Simulation summary

r2SCAN+rVV10 predicts that Ga2Pt2ScSr in P-3m1, no. 164 has a mean atomic volume of 20.4 Å³/atom.
DFT-LDA predicts that Mn8Cr in I4/mmm (remark: doubtful) has a mean atomic volume of 10.2 Å³/atom.
PET-OMat-S+D3(BJ) (machine-learned potential) predicts that PtZrSi in Pnma, no. 62 has a mean atomic volume of 16.0 Å³/atom. Experiment gives it a volume of 16.17 Å³/atom (295 K, diffraction).
r2SCAN meta-GGA gives AuKCl4 in C2/c, no. 15 a mean atomic volume of 27.8 Å³/atom. In the lab, AuKCl4 (P21/c) shows a volume of 27.61 Å³/atom (diffraction).
r2SCAN meta-GGA gives ordered Hg0.5Mg0.5Se0.5Te0.5 in R3m, no. 160 a mean atomic volume of 31.4 Å³/atom.
MS0 predicts that SnAg2SrS4 in I222, no. 23 has a mean atomic volume of 24.6 Å³/atom.
BEEF-vdW predicts that CuPtCo4 in Pmm2, no. 25 has a mean atomic volume of 12.2 Å³/atom.
HSE06 hybrid DFT predicts that CrV10 in C2/m, no. 12 (remark: doubtful: it relaxed to a cell whose proportions differ from the given one's by over 8%) has a mean atomic volume of 12.9 Å³/atom.
PET-MAD-S 1.6 (machine-learned potential) predicts that W4MoTa in C2/m, no. 12 has a mean atomic volume of 16.2 Å³/atom.
r2SCAN+D3(BJ) gives AlHBrI in P-3m1, no. 164 a mean atomic volume of 20.2 Å³/atom.
DFT (PBEsol) predicts that In2AgAuNi in P3m1, no. 156 (-1% strain applied along the [11-20] axis) has a mean atomic volume of 18.5 Å³/atom.
DFT (PBEsol) predicts that In4N2AsSb in P-4m2 (+1.5% uniaxial strain along [100]) has a mean atomic volume of 22.5 Å³/atom.
DFT (PBEsol) predicts that Ca2PN3 in Cmce, no. 64 has a mean atomic volume of 12.4 Å³/atom.
DFT (PBEsol) gives NbSi2O6 in P-31m, no. 162 (-0.75% strain applied along the [0001] axis) a mean atomic volume of 9.1 Å³/atom.
PET-MAD-S 1.6 (machine-learned potential) gives MgHfNi4 in F-43m (-3.6% biaxial strain in the (001) plane) a mean atomic volume of 12.4 Å³/atom.
r2SCAN meta-GGA gives PtBaK2O4 in I-4m2, no. 119 a mean atomic volume of 17.4 Å³/atom.
r2SCAN meta-GGA gives InZn3Ca in I4mm, no. 107 (-1% isotropic strain within the (100) plane) a mean atomic volume of 20.5 Å³/atom.
SevenNet-0 (machine-learned potential) predicts that VBPO in P4/nmm (remark: doubtful: it relaxed to a cell whose proportions differ from the given one's by over 8%) has a mean atomic volume of 11.8 Å³/atom.
PET-MAD-S 1.6 (machine-learned potential) predicts that TiHfAsB in P63mc, no. 186 has a mean atomic volume of 15.5 Å³/atom.
DFT (PBEsol) predicts that GaAlSe3 in Pmm2, no. 25 has a mean atomic volume of 24.6 Å³/atom.
PET-OMAD-S (machine-learned potential) gives Ta5Se4 in I4/m a mean atomic volume of 18.0 Å³/atom.
r2SCAN meta-GGA predicts that ordered MnSn0.5Ge0.5 in I4mm, no. 107 (+3% isotropic strain within the (001) plane) has a mean atomic volume of 15.5 Å³/atom.
HSE06 hybrid DFT gives ordered Hg0.5Cd0.5S0.5Se0.5 in Cm, no. 8 a mean atomic volume of 27.5 Å³/atom.
DFT (PBEsol) gives Zn4CoPtScLa in Amm2, no. 38 a mean atomic volume of 17.4 Å³/atom.